DFT results

Within HSE06 hybrid DFT, tetragonal SrMgF$_4$ (space group #123) is found to have a calculated E$_{gap}$ of 7.94 eV.
Within r2SCAN meta-GGA, trigonal K$_2$GeF$_6$ (space group #164) is found to have a calculated E$_{gap}$ of 7.05 eV.
monoclinic In$_3$B$_2$As$_5$ (space group #8) (in the Ga$_3$B$_2$As$_5$ lattice) was studied in GGA-PBEsol, where its calculated E$_{gap}$ equals 0.00 eV.
Within HSEsol, rhombohedral Sc$_2$AlBiO$_6$ (space group #146) (ε$_{biax}$ = +1% in the (0001) plane) is found to have a calculated E$_{gap}$ of 3.80 eV.
Within HSEsol, tetragonal Ba$_3$Y$_2$O$_6$ (space group #139) is found to have a calculated E$_{gap}$ of 3.99 eV.
When unstrained SiO2 (phase not stated) is measured, the band gap is 9.0 eV (indirect). Within PW91, orthorhombic SiO$_2$ (space group #33) (-1.5% axial strain in the [001] direction) is found to have a calculated E$_{gap}$ of 5.98 eV.
Within r2SCAN meta-GGA, trigonal GeSiCSn (space group #156) (ε$_{biax}$ = +0.8% in the (0001) plane) is found to have a calculated E$_{gap}$ of 0.00 eV.
rhombohedral Mn$_2$NiAuSb$_2$ (space group #160) was studied in GGA-PBEsol, where its calculated E$_{gap}$ equals 0.00 eV.
Within PBE+D3(BJ), a sheet of Mo$_2$Zr$_2$Se$_3$Te$_5$ is found to have a calculated E$_{gap}$ of 0.00 eV.
Y2ScInN4 (space group P2/m) was studied in GW (G₀W₀@PBE), where its calculated E$_{gap}$ equals 1.47 eV.
Within HSE06@PBE, triclinic Cs$_2$Li$_2$SiO$_4$ (space group #2) is found to have a calculated E$_{gap}$ of 5.42 eV.
Within GGA-PBEsol, cubic Zr$_3$CrN$_4$ (space group #221) is found to have a calculated E$_{gap}$ of 0.00 eV.
monoclinic SnGeSi$_4$N$_8$ (space group #6) (+3% equibiaxial strain in (001), other strain components zero) was studied in GFN1-xTB (tight binding), where its calculated E$_{gap}$ equals 1.35 eV.
In the lab, unstrained BaTiO3 (P4mm) shows a band gap of 3.55 eV (polycrystal, optical band gap). Within GGA-PBE, hexagonal BaTiO3 (space group P63/mmc) (-3% biaxial strain in the (0001) plane) is found to have a calculated E$_{gap}$ of 1.94 eV.
orthorhombic NaOH (space group #57) (ε$_{biax}$ = +0.75% in the (010) plane) was studied in GGA-PBEsol, where its calculated E$_{gap}$ equals 3.31 eV.
As measured, unstrained In0.5Ga0.5As (alloy, F-43m) has a band gap of 0.75 eV. CuPt-ordered In$_{0.5}$Ga$_{0.5}$As (ε$_{biax}$ = +1% in the (0001) plane) was studied in HSE06 hybrid DFT, where its calculated E$_{gap}$ equals 0.20 eV.
As measured, AlN (zincblende, F-43m) at ambient pressure has a band gap of 5.4 eV (indirect). AlN (space group F-43m) (at 3 GPa) was studied in GW (G₀W₀@PBE), where its calculated E$_{gap}$ equals 4.64 eV.
PdCr2RuP4 (space group P-3m1) was studied in GGA-PBEsol, where its calculated E$_{gap}$ equals 0.00 eV.
When Mg0.5Zn0.5O (alloy) is measured, the band gap is 4.5 eV (film). tetragonal ordered Mg$_{0.5}$Zn$_{0.5}$O (space group #115) was studied in GGA-PBE, where its calculated E$_{gap}$ equals 1.89 eV.
orthorhombic CuSbF$_4$ (space group #65) was studied in GGA-PBE, where its calculated E$_{gap}$ equals 0.00 eV.
monoclinic BaSr$_3$Si$_4$N$_8$ (space group #8) (ε$_{biax}$ = -1.5% in the (001) plane) was studied in HSE06@PBE, where its calculated E$_{gap}$ equals 4.07 eV.
Within GGA-PBEsol, a sheet of ordered W$_{0.5}$Mo$_{0.5}$S$_2$ (isotropic in-plane strain of -1.5%) is found to have a calculated E$_{gap}$ of 1.78 eV.
Within rSCAN, trigonal ordered Sn$_{0.25}$Si$_{0.25}$Ge$_{0.5}$ (space group #156) (at p = 1.5 GPa) is found to have a calculated E$_{gap}$ of 0.00 eV.
In the lab, Sr2CrO4 (I4/mmm) shows a band gap of 0.3 eV (film, in-plane optical conductivity). α-Sr$_2$CrO$_4$ (space group #139) was studied in LDA+U, where its calculated E$_{gap}$ equals 0.00 eV.
PbSi4C7 (space group P-6) (+0.75% uniaxial strain along [1-100]) was studied in DFT-LDA (remark: doubtful: the gap is so narrow that the bands may be crossed or inverted), where its calculated E$_{gap}$ equals 0.11 eV.
Within DFT-LDA, rhombohedral Cs$_4$HfSnCl$_{12}$ (space group #166) (+3% equibiaxial strain in (10$\bar{1}$0), other strain components zero) is found to have a calculated E$_{gap}$ of 2.44 eV.
Within SCAN, rhombohedral BaFe$_2$NbO$_6$ (space group #146) is found to have a calculated E$_{gap}$ of 0.00 eV.
Within GGA-PBEsol, cubic BaTe (space group #225) (in the SrTe lattice) is found to have a calculated E$_{gap}$ of 0.95 eV.
monoclinic In$_3$AlP$_3$As (space group #8) was studied in HSE06@PBE, where its calculated E$_{gap}$ equals 1.69 eV.
orthorhombic ordered W$_{0.25}$Mo$_{0.75}$S$_2$ (space group #25) (in the WMo$_3$Se$_8$ lattice) was studied in HSE06@PBE, where its calculated E$_{gap}$ equals 0.97 eV.
Ba3Ti2SnO9 (space group Cm) (on the lattice of Pb3Ti2SnO9) was studied in GGA-PBE, where its calculated E$_{gap}$ equals 2.53 eV.
Experimentally, LaI3 (Cmcm) has a band gap of 3.3 eV. Within PBE+D3(BJ), hexagonal LaI$_3$ (space group #176) is found to have a calculated E$_{gap}$ of 2.28 eV.